Computed values

* tetragonal HfIrRhSn (space group I-4m2): PET-OMAD-S (machine-learned potential) mean atomic volume 16.5 Å3/atom
* AlB2-type TiB2, under uniaxial strain of -2.25% in the [11-20] direction: DFT-HSE06 mean atomic volume 8.3 Å3/atom; vs expt.: unstrained TiB2 (P6/mmm): volume = 8.55 Å³/atom (diffraction)
* trigonal Mg2SeBr2 (space group P-3m1): rev-vdW-DF2 mean atomic volume 24.2 Å3/atom
* rhombohedral AgTaO3 (space group R-3c): DFT-r2SCAN mean atomic volume 12.1 Å3/atom; vs expt.: AgTaO3 (R3c): volume = 12.10 Å³/atom (diffraction)
* triclinic CsMgBeCl5 (space group P1): optPBE-vdW (remark: doubtful: it relaxed to a cell whose proportions differ from the given one's by over 8%) mean atomic volume 28.0 Å3/atom
* Rh2In2Sn (space group P-3m1), -3% biaxial strain in the (0001) plane: optB86b-vdW mean atomic volume 18.8 Å3/atom
* Co4NiPtGa6 (space group I4/mmm): r2SCAN+rVV10 mean atomic volume 12.1 Å3/atom
* cubic BaLa2O4 (space group Fd-3m): r2SCAN+D3(BJ)-ATM mean atomic volume 20.5 Å3/atom
* rhombohedral Ta2C (space group R-3m): DFT-PBEsol mean atomic volume 13.7 Å3/atom; vs expt.: Ta2C (P-3m1): volume = 13.77 Å³/atom (293 K, diffraction)
* trigonal Ga2TeS (space group P-3m1): HSE06+D3 mean atomic volume 26.0 Å3/atom
* trigonal InGeSb (space group P3m1): PBEsol+D3(BJ) mean atomic volume 23.8 Å3/atom
* rhombohedral Zn7SeTe6 (space group R3m): PET-OMAD-S (machine-learned potential) mean atomic volume 27.2 Å3/atom